DFT results

crystal & space group & case & method & result & observed \\
\hline
KNbO3 & Pm-3m & - & revPBE+D3 & formation energy from the elements -2.47 eV/atom & KNbO3 (orthorhombic perovskite, Amm2): formation enthalpy -1336 kJ/mol (powder, 298 K, oxide melt solution calorimetry with thermochemical cycle) \\
OsNaO3 & Pnma & - & r²SCANh & G_iso 104 GPa; effective isotropic Young modulus Y 259 GPa; Poisson coefficient ν in the isotropic approximation 0.250; stiffness matrix element C11 310 GPa; stiffness matrix element C12 77.3 GPa; stiffness matrix element C13 153 GPa & - \\
hcp Tc & P63/mmc & - & vdW-DF-cx & G_iso 149 GPa; effective isotropic Young modulus Y 387 GPa; Poisson coefficient ν in the isotropic approximation 0.300; stiffness matrix element C11 526 GPa; stiffness matrix element C12 246 GPa; stiffness matrix element C13 194 GPa & shear modulus 123 GPa (hcp, polycrystal, 298 K), Young's modulus 322 GPa (hcp, polycrystal, 298 K), Poisson's ratio 0.31 (hcp) \\
MgS & F-43m & - & PBE+D3 & unit cell dimension a 5.627 Å & a = 5.62 Å (zincblende) \\
CdCs2Ge3Se8 & P212121 & - & r²SCAN0 & calculated smallest valence-to-conduction band separation at the same k-point 3.53 eV & band gap 2.49 eV (orthorhombic) \\
beta-Pt3Nb & - & - & PET-OMat (a learned potential that was trained on PBE), at its own relaxed structure and not DFT's & cell volume per atom 16.0 Å³ per atom & volume 15.35 Å³/atom (diffraction) \\
TiOBr & Pmmn & - & HSEsol & cell volume per atom 19.1 Å³ per atom & volume 18.77 Å³/atom (diffraction) \\
InBa3S4Cl & I4/mcm & r2SCAN+rVV10 optimized structure & HSE06 with spin-orbit coupling & calculated smallest valence-to-conduction band separation at the same k-point 3.97 eV & - \\